Computed values

- rhombohedral Co4Ge3Sb6Se3 (R-3, rhombohedral): DFT-r2SCAN rigidity modulus 52 GPa, Young's modulus 130 GPa
- orthorhombic Tl2TaRb5As4 (Pnma, orthorhombic): DFT-HSE06 computed direct gap E_g^dir 2.11 eV
- InGa3N4 (Pmn21), temperature: 300: Boltzmann equation in r²SCAN orientationally averaged κ_lat at room temperature from r2SCAN 77.5 W/(m K), lattice thermal conductivity along the least conductive direction at room temperature (BTE, r2SCAN) 68.58 W/(m K), κ_L anisotropy (max/min) at room temperature from the r²SCAN phonon BTE 1.24, r2SCAN BTE mode-averaged phonon linewidth normalized by frequency at room temperature 0.23 %, ratio of coherence conductivity κ_c to total lattice thermal conductivity κ_L at room temperature (BTE with the r2SCAN functional) 0.18 % [measured: In0.25Ga0.75N (alloy, P63mc): thermal conductivity = 2.8 W/(m K) (film, 608 nm, 295 K, time-domain thermoreflectance)]
- TiV2O6 (Amm2): r²SCAN+U average volume per atom 10 Å^3/atom
- orthorhombic BiMg3Sb5 (I212121, orthorhombic): phonons at Γ and the response to a field (r²SCAN+rVV10) low-frequency dielectric constant used as input to AMSET 19.1, effective polar optical phonon energy ħω_po 17 meV
- monoclinic Ba2SiSb4 (C2/m, monoclinic): DFT-r2SCAN ρ 5.33 g/cc, signed distance to the hull of all other phases (positive above) 77 meV per atom, cohesive energy E_c 3.39 eV atom⁻¹
- Cu2MnTi2O8 (C2/m): r²SCAN+U (remark: the magnetic order is undecided) net magnetic moment μ 0.0 μB per atom
- trigonal Zn3Ni4Co2Ta3 (P-3m1, trigonal): Meep, on r²SCAN wire-grid extinction ratio (ER) at λ = 365 nm 41.7 dB, wire-grid polarizer transmittance at 365 nm 62 %
- orthorhombic Sn2AlSr2Li (Ibam, orthorhombic): DFT-PBEsol formation energy -0.6 eV atom⁻¹
- beta-arsenic telluride, NSP calculation: rev-vdW-DF2 average volume per atom 28 Å^3/atom [measured: As2Te3 (C2/m): volume = 28.35 Å³/atom (300 K, diffraction)]
- orthorhombic Sn2CsI5 (Cmmm, orthorhombic): r²SCAN+rVV10 net magnetic moment μ 0.0 μB per atom
- orthorhombic La2SiP2S2 (Imma, orthorhombic): DFT-r2SCAN B_0 73 GPa